At the DFT-r2SCAN level, Ca3Ag2Al in Cmmm shows a density of 3.976 g/cc, an average nearest-neighbor distance ⟨dNN⟩ of 3.160 Å, a lattice parameter a of 5.273 Å, a b of 15.78 Å, a cell length c of 3.643 Å and an Al-site bond length averaged over the 8 nearest neighbours of 3.217 Å.
According to DFT-HSE06, Lu2Sc3AgSe8 in R3m has a density of 5.483 g/cc, an average nearest-neighbor distance ⟨dNN⟩ of 2.669 Å, a lattice parameter a of 8.032 Å, a cell length c of 19.91 Å and an average first-shell bond length around the Lu site of 2.755 Å.
According to DFT-r2SCAN, K2HgSiS2Se2 in C2 has a density of 4.216 g/cc, an average nearest-neighbor distance ⟨dNN⟩ of 2.507 Å, a lattice parameter a of 13.49 Å, a b of 5.607 Å, a cell length c of 5.510 Å and a conventional unit cell angle β of 91.37 degrees.
At the DFT-r2SCAN level, BaPd2Sn in R-3m shows a density of 7.493 g/cc, an average nearest-neighbor distance ⟨dNN⟩ of 2.853 Å, a lattice parameter a of 4.633 Å, a cell length c of 16.77 Å and a Pd-site bond length averaged over the 6 nearest neighbours of 2.776 Å.
At the DFT-PBEsol level, Ga4Cd in C2/m shows a density of 6.617 g/cc, an average nearest-neighbor distance ⟨dNN⟩ of 2.648 Å, a lattice parameter a of 8.124 Å, a b of 4.162 Å, a cell length c of 6.008 Å and a conventional unit cell angle β of 104.8 degrees.
At the DFT-r2SCAN level, CoAuIn4 in P4/mmm shows a density of 9.249 g/cc, an average nearest-neighbor distance ⟨dNN⟩ of 2.698 Å, a lattice parameter a of 4.423 Å, a cell length c of 6.563 Å and a Co-site bond length averaged over the 8 nearest neighbours of 2.668 Å.
At the DFT-HSE06 level, SrCaAuSb in F-43m (+0.75% uniaxial deformation along [100]) shows a density of 6.435 g/cc, an average nearest-neighbor distance ⟨dNN⟩ of 3.328 Å, a minimum first-shell distance around Sb of 3.332 Å, a distance from antimony to the furthest atom in its first coordination sphere of 3.357 Å and a strain averaged over the two transverse directions of -0.209 %.
At the DFT-r2SCAN level, OsTeSe in Pmn21 shows a density of 10.51 g/cc, an average nearest-neighbor distance ⟨dNN⟩ of 2.545 Å, a lattice parameter a of 3.952 Å, a b of 5.098 Å, a cell length c of 6.224 Å and an Os-site bond length averaged over the 6 nearest neighbours of 2.569 Å.
According to DFT-PBEsol, Mg2BeZnS4 in R3m has a density of 2.674 g/cc, an average nearest-neighbor distance ⟨dNN⟩ of 2.278 Å, a lattice parameter a of 3.784 Å, a cell length c of 75.49 Å and a Zn-site bond length averaged over the 4 nearest neighbours of 2.319 Å.
According to DFT-r2SCAN, HfAsSb in P4/nmm has a density of 9.414 g/cc, an average nearest-neighbor distance ⟨dNN⟩ of 2.762 Å, a lattice parameter a of 3.990 Å, a cell length c of 8.314 Å and a Sb-site bond length averaged over the 8 nearest neighbours of 2.978 Å.
According to DFT-r2SCAN, CdV2O4 in Fd-3m (remark: not the ground state) has a density of 5.672 g/cc, an average nearest-neighbor distance ⟨dNN⟩ of 2.044 Å, a lattice parameter a of 8.670 Å and a Cd-site bond length averaged over the 4 nearest neighbours of 2.136 Å. As measured, CdV2O4 (Fd-3m) has a density of 5500 kg/m³ and a = 8.695 Å (diffraction).
At the DFT-r2SCAN level, Nb2MoPt in P4/mmm shows a density of 11.85 g/cc, an average nearest-neighbor distance ⟨dNN⟩ of 2.775 Å, a lattice parameter a of 3.275 Å, a cell length c of 6.232 Å and a Pt-site bond length averaged over the 14 nearest neighbours of 2.995 Å.